Nb2MoGe2Si4 in Cm | PET-OMAD-S (machine-learned potential) | bulk modulus B0: 162 GPa
TaC in P63/mmc, started as NiAs type | PBEsol | bulk modulus B0: 315 GPa; vs measured: TaC (Fm-3m): bulk modulus = 330 GPa (298 K, isothermal)
monoclinic TiTaVSi6 in P2, no. 3 | PET-MAD-S 1.6 (machine-learned potential) | bulk modulus B0: 158 GPa
rhombohedral ZnSnO3 in R32, no. 155 | rigid-ion Morse (force field) | bulk modulus B0: 160 GPa
BAlAsSb in Pmm2 | MACE-MPA-0 (machine-learned potential) (remark: doubtful: it relaxed to a cell whose proportions differ from the given one's by over 8%) | bulk modulus B0: 79 GPa
trigonal Fe8CoNi3 in P-3m1, no. 164 | SevenNet-0 (machine-learned potential) | bulk modulus B0: 260 GPa
tetragonal BaPbGe2O6 in P4/mmm, no. 123 | SevenNet-0 (machine-learned potential) | bulk modulus B0: 147 GPa
ScInO3 in R3c | r2SCAN+D3(BJ)-ATM | bulk modulus B0: 185 GPa
hexagonal TiCo6Ge3Si3 in P-6m2, no. 187 | PET-OMat-S (machine-learned potential) | bulk modulus B0: 185 GPa
trigonal Ga8N5P3 in P3m1, no. 156 | PET-OMat-S (machine-learned potential) | bulk modulus B0: 110 GPa
Hf2TiNbN4 in Cmmm | SevenNet-0 (machine-learned potential) | bulk modulus B0: 289 GPa
monoclinic Cu2InAlO4 in C2/m, no. 12 | SevenNet-0 (machine-learned potential) | bulk modulus B0: 140 GPa
monoclinic WTi2SnS8 in C2/m, no. 12 | PET-MAD-S 1.6 (machine-learned potential) | bulk modulus B0: 40 GPa
cubic CsMnF3 | r²SCAN | bulk modulus B0: 70 GPa
Sn5Ge4Pb in R3m | GFN1-xTB (tight binding) | bulk modulus B0: 54 GPa
tetragonal BaMnO2S in P4/mmm, no. 123 | CHGNet 0.3.0 (machine-learned potential) | bulk modulus B0: 89 GPa
cubic perovskite RbMgF3 | PBEsol | bulk modulus B0: 72 GPa
cubic Pb4C3Ge in P-43m, no. 215 | PBE | bulk modulus B0: 61 GPa
monoclinic Sr3Mg3N4 in P2/m, no. 10, at the lattice parameters of Ca3Mg3N4 | PET-OMat-S (machine-learned potential) | bulk modulus B0: 111 GPa
monoclinic SnSi5C4Ge2 in Cm, no. 8 | SevenNet-l3i5 (machine-learned potential) | bulk modulus B0: 106 GPa
cubic Au3Al in Pm-3m, no. 221, at the lattice parameters of Au3Mg | PBE | bulk modulus B0: 112 GPa
MgCd2 in Fd-3m, on the lattice of MgZn2 | PET-OMAD-S (machine-learned potential) | bulk modulus B0: 220 GPa
trigonal Ta2VC3 in P-3m1, no. 164 | PET-OMat-S (machine-learned potential) | bulk modulus B0: 298 GPa
tetragonal Co2Fe2Ni in I4mm, no. 107 | MEAM (force field) | bulk modulus B0: 190 GPa
tetragonal Ba2RuTaO6 in P4/mmm, no. 123 | PET-OMat-S (machine-learned potential) | bulk modulus B0: 158 GPa
cubic Sn3N4 in I-43d, no. 220 | PBE | bulk modulus B0: 82 GPa; vs measured: Sn3N4 (Fd-3m): bulk modulus = 158 GPa (powder, high-pressure X-ray diffraction in argon)
Mg3ZnO4 in P2/m | r²SCAN | bulk modulus B0: 173 GPa
InGaPBi in Pmm2 | LDA | bulk modulus B0: 56 GPa
ScN in P63/mmc, started as NiAs type | MACE-MPA-0 (machine-learned potential) | bulk modulus B0: 184 GPa; vs measured: ScN (Fm-3m): bulk modulus = 221 GPa (powder, synchrotron XRD in a diamond anvil cell to 53.9 GPa)
tetragonal AuPS4 in I-4, no. 82 | r²SCAN | bulk modulus B0: 26 GPa
Na2Ca3Te4 in P-43m | LDA | bulk modulus B0: 22 GPa
cubic NiHgF3 in Pm-3m, no. 221 | MACE-MPA-0 (machine-learned potential) | bulk modulus B0: 106 GPa